Benchmark for NiAs2 (Pbca)

Density. In the lab it is 7.244 g/cm³ (pararammelsbergite, 300 K) and 7.25 g/cm³ (α, directly measured density). Calculations give 7.2 g/cm³ with r2SCAN meta-GGA.

Volume. Experiment gives 16.03 Å³/atom (diffraction) and 15.86 Å³/atom (diffraction). Calculations give 16.03 Å³/atom with r2SCAN meta-GGA.